Calculated properties

At the DD-PBE0 level, the lithium tantalum oxide Li3TaO4 (No. 12) (-1% biaxial strain in the (001) plane) shows a calculated band gap of 4.67 eV. In the lab, unstrained Li3TaO4 (alloy, Fm-3m) shows a band gap of 4.65 eV.
At the HSEsol level, Mg2Bi2O7 (C2/m) (on the lattice of Mg2V2O7) shows a calculated band gap of 2.25 eV.